First-principles data

Formula, Space group, System, Functional, Remark, Result, experiment
Hf2N2Se, P6_3/mmc, under biaxial strain of +1.5% in the (0001) plane, HSE06, -, wavenumber of the lowest-lying optical phonon at the Brillouin zone centre (negative if imaginary) 51.16 cm^-1, -
WIr, P4/mmm, -, r²SCAN, -, ab-plane electron-phonon resistivity at room temperature 7.476 μΩ cm; 300 K lattice-scattering resistivity along c 8.110 μΩ cm; electron-phonon interaction constant lambda 0.365; mean free path of electrons at room temperature 12.91 nm, -
Y2RuCoZn, Imm2, -, TM, -, electronic density of states near the Fermi level (within about 0.2 eV) 0.782 states/eV per atom, -
Mn2Au3Cu, P4/mmm, -, r²SCAN, -, volume 15.8 Å^3/atom, -
double perovskite Sr2ZnMoO6, I4/m, -, HSE06, -, calculated band gap E_g 3.79 eV, "band gap = 2.7 eV (powder, diffuse reflectance)"
CaZn2AlSi, I-4m2, -, PBEsol, -, wavenumber of the lowest-lying optical phonon at the Brillouin zone centre (negative if imaginary) 105.0 cm^-1; ab-plane electron-phonon resistivity at room temperature 7.525 μΩ cm; 300 K lattice-scattering resistivity along c 68.22 μΩ cm; electron-phonon interaction constant lambda 0.215; mean free path of electrons at room temperature 20.00 nm, -
TaPdNi2Ge2, P4mm, -, PBEsol, -, E_form -0.36 eV/atom, -
BaAu2P4, Fddd, under biaxial strain of +2% in the (010) plane, r²SCAN, -, wavenumber of the lowest-lying optical phonon at the Brillouin zone centre (negative if imaginary) 13.30 cm^-1, -
W2ZnS4, Fd-3m, -, PET-MAD-S 1.6 (machine-learned potential), -, isotropic aggregate V_P 4.767 km s⁻¹; v_t (polycrystal) 2.013 km s⁻¹; elastic-constant Debye temperature T_D 259.6 K, -
V3W5, Im-3m, -, LDA, -, electronic density of states near the Fermi level (within about 0.2 eV) 0.496 states/eV per atom, -
RhAl3, P4/nmm, -, LDA, -, electronic density of states near the Fermi level (within about 0.2 eV) 0.425 states/eV per atom, -
NiCu2Zn, P4/mmm, -, LDA, doubtful: it includes the strain energy of another functional's geometry, E_form -0.14 eV/atom, -
ScRhCu4, F-43m, -, r²SCAN, -, electronic density of states near the Fermi level (within about 0.2 eV) 0.643 states/eV per atom; free-carrier plasma energy averaged over all directions 3.928 eV; (ρλ)_avg over directions 12.75 10⁻¹⁶ Ω m², -
Co2NbSi2, I4/mmm, +1.6% biaxial strain in the (100) plane, SevenNet-l3i5 (machine-learned potential), -, E(ε) − E(0) 3.585 meV per atom; ⟨σ_∥⟩ (tension positive) 2.767 GPa, -
Zr2SSe2Te, Pm, -, r2SCAN+D3(BJ), -, volume 26.7 Å^3/atom, -
TaNb3AsP3, Cm, -, PBEsol, -, bulk modulus B_0 200 GPa, -
Ni2SnSb, P-6m2, "+2.4% biaxial strain parallel to (0001), zero out-of-plane strain", PBEsol, -, resistivity ρ at 300 K 8.4 μΩ cm, -
Na2MgSiSe4, I-42m, -, r²SCAN, without LO-TO splitting, top zone-centre optical mode 420 cm^-1, -
Sc3NiCu2, Cmmm, under 8 GPa, r²SCAN, without LO-TO splitting, top zone-centre optical mode 266 cm^-1, -
KTaO3, Pm-3m, +1.2% uniaxial strain along [001], r²SCAN, -, volume 12.8 Å^3/atom, "unstrained KTaO3 (Pm-3m): volume = 12.69 Å³/atom (298 K, diffraction)"
manganese copper nitride (Mn3CuN), P-4m2, -, PBEsol, -, magnetization M 0.00 μB/atom, -
Ag2RuBr6, R-3, -, PBEsol, -, largest single-site spin moment (m_max) 1.117 μB, -
ZnSeF, C2, under biaxial strain of +2.4% in the (001) plane, r2SCAN+D3(BJ)-ATM, -, calculated band gap E_g 1.66 eV, -
Rb2VF4, I4/mmm, -, PBEsol, -, volume 16.7 Å^3/atom, -